Simulation summary

rVV10 gives MoZrSe4 in No. 10 an average volume per atom of 23 A^3/atom. PBE+D3(BJ) gives germanium carbide in No. 166 (at 6 GPa) an average volume per atom of 13 A^3/atom. GGA-PBEsol gives SnSiO4 in P-3m1 an average volume per atom of 23 A^3/atom. MACE-MPA-0 (machine-learned potential) gives Mo2WHfN4 in No. 156 (at 10 GPa) an average volume per atom of 10 A^3/atom. PET-OMat-S (machine-learned potential) gives ordered CdSe0.25Te0.75 in No. 8 (+1.2% biaxial strain in the (100) plane) an average volume per atom of 35 A^3/atom. r²SCAN predicts that Sn8AuPd in No. 21 (-0.75% biaxial strain in the (001) plane) has an average volume per atom of 25 A^3/atom. MACE-MPA-0 (machine-learned potential) gives InGaTe3 in P63/mmc an average volume per atom of 33 A^3/atom. PET-OMat-S (machine-learned potential) gives Nb6TlIn in Pm-3 an average volume per atom of 19 A^3/atom. r²SCAN predicts that aluminum phosphide in No. 187 has an average volume per atom of 17 A^3/atom. r²SCAN predicts that wolframite-type scandium niobate in No. 13 (-1% biaxial strain in the (001) plane) has an average volume per atom of 12 A^3/atom. PET-OMat-S (machine-learned potential) predicts that InAg in No. 187 (+1.5% biaxial strain in the (0001) plane) has an average volume per atom of 22 A^3/atom. GGA-PBEsol predicts that Pb2ZrSnO6 in Amm2 (at 3 GPa) has an average volume per atom of 14 A^3/atom. Measurements on FeS2 (Pnnm) find a volume of 13.61 Å³/atom (diffraction). TPSS gives marcasite iron disulfide an average volume per atom of 14 A^3/atom. GGA-PBEsol gives Zr3Sr2BaO9 in No. 164 an average volume per atom of 14 A^3/atom. GGA-PBEsol gives Zn6S5Se in P3m1 an average volume per atom of 20 A^3/atom. GGA-PBEsol predicts that AgCoGe2 in No. 31 has an average volume per atom of 16 A^3/atom. GGA-PBEsol predicts that Zr2Pb3Te7 in No. 139 has an average volume per atom of 33 A^3/atom. MACE-MPA-0 (machine-learned potential) predicts that cadmium metastannate in No. 12 (-1.2% uniaxial strain along [010]) has an average volume per atom of 14 A^3/atom. In experiments on ZnS (F-43m), the volume is 19.09 Å³/atom (diffraction). r²SCAN gives zinc-blende ZnS in F-43m an average volume per atom of 19 A^3/atom. r2SCAN+rVV10 gives GaScS3 in No. 156 (at 0.5 GPa) an average volume per atom of 21 A^3/atom. MACE-MPA-0 (machine-learned potential) gives SnZnMgO4 in No. 51 an average volume per atom of 12 A^3/atom. DFT-LDA predicts that GaIn2Sb3 in No. 156 has an average volume per atom of 32 A^3/atom. MACE-MPA-0+D3(BJ) (machine-learned potential) gives ordered In0.75Ga0.25Se in No. 156 (+0.5% biaxial strain in the (11-20) plane) an average volume per atom of 29 A^3/atom. PET-OMat-S (machine-learned potential) predicts that Ru3SiGe4 in No. 156 (-1.5% biaxial strain in the (0001) plane) has an average volume per atom of 18 A^3/atom. In experiments on GaAs (F-43m) at ambient pressure, the volume is 22.59 Å³/atom (diffraction). GGA-PBEsol predicts that gallium arsenide in No. 194 (at 12 GPa) has an average volume per atom of 17 A^3/atom. PBE+D3(BJ) gives ReMoS4 in No. 187 an average volume per atom of 17 A^3/atom. Stillinger-Weber (force field) predicts that Cd4SSeTe2 in No. 6 has an average volume per atom of 30 A^3/atom. GGA-PBEsol gives D023 HfAl3 in I4/mmm (+1% uniaxial strain along [001]) an average volume per atom of 17 A^3/atom. r2SCAN+D3(BJ) predicts that In3TeSeS in No. 8 (at 4.5 GPa) has an average volume per atom of 27 A^3/atom. Experiment gives unstrained FeNi3 (Pm-3m) a volume of 11.14 Å³/atom (diffraction). GGA-PBEsol predicts that FeNi3 in No. 166 (-2% biaxial strain in the (0001) plane) has an average volume per atom of 10 A^3/atom. SCAN gives TiNbGa2 in Pmmm (-2.25% biaxial strain in the (001) plane) an average volume per atom of 15 A^3/atom. SevenNet-0 (machine-learned potential) predicts that MnRhCd2 in Fm-3m (at 4.5 GPa) has an average volume per atom of 17 A^3/atom.